| crystal | space group | case | method | remark | result | expt. |
|---|---|---|---|---|---|---|
| WSeTe | Imm2 | atomically thin sheet, layer number N = 1 | LDA | - | electron affinity (EA) 3.92 eV | - |
| KNaSb2O6 | R3 | neutral K interstitial, supercell of 30 atoms | RPBE | - | calculated largest energy gap near the Fermi level 2.748 eV; calculated E_gap (HOMO-LUMO) 0.000 eV | - |
| IrO2 | P42/mnm | - | PBEsol | - | V/N 10.6 A^3/atom | volume = 10.68 Å³/atom (diffraction) |
| ordered Ga0.75Al0.25N | Cm | (010)-oriented surface, 4.7 Å thick layer | HSE06@PBE | - | electron affinity (EA) 3.54 eV | - |
| CuAl2-type chromium diantimonide | I4/mcm | (101)-oriented surface, 4.2 Å thick layer | MACE-MPA-0 (machine-learned potential) | - | specific surface energy 0.44 J/m2 | - |
| In4TeSeS2 | Pm | sheet, 2 layers | HSE06@PBE | - | calculated band-gap energy 1.53 eV | - |
| GaInO3 | R3c | (11-20) surface, 10.5 Å film | WC | - | electron affinity (EA) 5.56 eV | - |
| Si4GeC3 | P-43m | neutral Ge monovacancy, supercell of 32 atoms | PBE | - | mean outward NN displacement Δr around the defect -0.112 angstrom; largest displacement of a host atom 0.112 angstrom | - |
| TaWMo | Fmm2 | (100)-oriented surface, 7.9 Å thick layer | r²SCAN | doubtful: it includes the strain energy of another functional's geometry | specific surface energy 3.73 J/m2 | - |
| Mg3Zn2CdTe6 | P31m | - | PBEsol | - | longitudinal acoustic velocity (polycrystalline average) 3.558 km s⁻¹; polycrystalline transverse sound velocity 1.743 km s⁻¹; Debye temperature derived from elastic moduli 184.4 K | - |
| beta-tin | - | - | GFN1-xTB (tight binding) | - | V/N 22.2 A^3/atom | volume = 27.05 Å³/atom (diffraction) |
| trititanium pentoxide (Ti3O5) | Cmcm | (001)-oriented surface, 14.9 Å thick layer | PBEsol | - | mean NN distance 1.898 angstrom; slab thickness between the outermost nuclei 13.57 angstrom; minimum atomic pair distance r_min 1.771 angstrom | - |
| Cd2ZnTe3 | P3m1 | (11-20)-oriented surface, 6.9 Å thick layer | PET-MAD-S 1.6+D3(BJ) (machine-learned potential) | - | specific surface energy 0.42 J/m2 | - |
| BeZnSe2 | P3m1 | (11-20)-oriented surface, 5.8 Å thick layer | HSE06@PBE | - | calculated minimum direct energy gap 3.667 eV | - |
| dhcp aluminum | P63/mmc | (0001)-oriented surface, 11.7 Å thick layer | MACE-MPA-0 (machine-learned potential) | - | specific surface energy 0.75 J/m2 | Al (Fm-3m): mean surface energy = 0.98 J/m² (solid-vapor surface) |
| W3Mo3B2P2 | Amm2 | - | LDA | doubtful: it includes the strain energy of another functional's geometry | E_f -0.30 eV per atom | - |
| NiAl6 | R-3m | (11-20) surface, 4.2 Å film | r²SCAN | - | WF 4.36 eV | - |
| CuCrS2 | R3m | (11-20) surface, 5.2 Å film | r²SCAN | - | largest local spin magnetic moment μ_spin 3.025 μ_B | - |
| In5AlN6 | R3 | neutral Cu interstitial, 24-atom cell, from the pure elements | SevenNet-0 (machine-learned potential) | - | defect formation energy 2.65 eV | - |
| ordered Ga0.5Al0.5P | P3m1 | (11-20)-oriented surface, 11.5 Å thick layer | PBEsol | - | electron affinity (EA) 4.14 eV | - |
| Mn3FeCo4P4 | Pm | - | PBE | doubtful: it includes the strain energy of another functional's geometry | excess enthalpy over a mechanical mixture of Pnma MnCoP and Pnma FeCoP 3.177 meV atom⁻¹ | - |
| FeSi-type ruthenium monosilicide | - | - | r²SCAN | doubtful: it includes the strain energy of another functional's geometry | E_f -0.65 eV per atom | RuSi (phase not stated): formation enthalpy = -84.098 kJ/mol |
| TiRu2IrO8 | Cmm2 | neutral O vacancy (site 3 of 4), 24-atom cell | LDA | - | average DOS within approximately ±0.4 eV of the Fermi level 0.577 states/eV per atom | - |
| Al6PAs3Sb2 | Cm | neutral Al monovacancy (site 2 of 6), supercell of 36 atoms | PBE | - | mean outward NN displacement Δr around the defect -0.216 angstrom; largest displacement of a host atom 0.550 angstrom | - |
| La3Y3Nb2O14 | Pm | - | r²SCAN | - | average distance from Nb to its 6 nearest neighbors 1.989 angstrom | - |
| InGa2PSb2 | Imm2 | (010) surface, 4.3 Å film | PBEsol | - | mean NN distance 2.520 angstrom; slab thickness between the outermost nuclei 4.440 angstrom; minimum atomic pair distance r_min 2.420 angstrom | - |
| silver (Ag) | Fm-3m | (111)-oriented surface, 16.8 Å thick layer | SCC-DFTB (tight binding) | - | specific surface energy 1.08 J/m2 | Ag (Fm-3m): mean surface energy = 1.14 J/m² (crystal-vapor) |
| ordered TiSe1.5Te0.5 | P3m1 | - | PBE+D3(BJ) | - | average DOS within approximately ±0.4 eV of the Fermi level 0.601 states/eV per atom | - |
| IrPtSi2 | Pmn21 | (100)-oriented surface, 7.1 Å thick layer | MS2 | - | WF 4.98 eV | - |
| Ge2SiC | P-4m2 | Sb dopant on a Ge site, 1 out of 16 | PBEsol | - | substitutional energy 1.07 eV | - |
| Y3LuN4 | Pm-3m | - | PET-MAD-S 1.6 (machine-learned potential) | - | incompressibility 151 GPa | - |
| Sc2AlN3 | P21/m | - | r2SCAN+D3(BJ)-ATM | doubtful | mean high-frequency relative permittivity 7.962 | - |